GGA-PBE predicts that a (11-20)-oriented ordered Mg<sub>0.2</sub>Zn<sub>0.8</sub>S surface [R3m, no. 160] (3.9 Å slab) has an average nearest-neighbor distance of 2.276 Å, a slab thickness between the outermost nuclei of 2.448 Å and a minimum distance between any two atoms of 2.262 Å.
GGA-PBEsol predicts that the (110) surface of ZnO [F-43m] (9.7 Å film) has a VBM depth below vacuum of 6.0 eV. In experiments on ZnO (P63mc), the ionisation energy is 7.92 eV.
GGA-PBEsol gives ordered Cs<sub>0.5</sub>Rb<sub>0.5</sub>Cl [P4/mmm, no. 123] an average volume per atom of 32 Å3/atom.
PET-OMat-S (machine-learned potential) gives Hf<sub>4</sub>Zr<sub>3</sub>IrSi<sub>8</sub> [Pm, no. 6] a Debye temperature from elastic constants of 377.7 K.
HSEsol gives the (11-20) surface of SrGeTeS6 [P312] (12.7 Å film) (remark: doubtful: the cells may differ in a second way, such as a distortion that only some of them made, so their differences needn't come from the stated change) a computed smallest valence-to-conduction band gap at the same k-point of 2.491 eV.
GGA-PBEsol predicts that the (110) surface of tetrataenite (NiFe) (10.5 Å slab) has an average nearest-neighbor distance of 2.444 Å, a slab thickness between the outermost nuclei of 8.713 Å and a minimum distance between any two atoms of 2.421 Å.
GGA-PBEsol gives Pb<sub>Li</sub> (site 2 of 2) in monoclinic Li<sub>2</sub>ZrO<sub>3</sub> (substitution level 1/12) a computed largest E<sub>g</sub> near the Fermi energy of 2.794 eV and a computed energy gap between occupied and unoccupied states of 0.049 eV. Experimentally, undoped Li2ZrO3 (C2/c) has a smallest direct gap of 5.5 eV (powder, UV-vis diffuse reflectance).
r2SCAN meta-GGA predicts that N substituting for O (4-fold site) in SnSiO4 [Cmmm] (12.5% N) has a cell length a of 6.277 Å, a lattice parameter b of 6.482 Å, a lattice parameter c of 2.968 Å, an average distance from the dopant site to its 4 nearest neighbors of 2.064 Å and a change in average atomic volume of 1.829 %.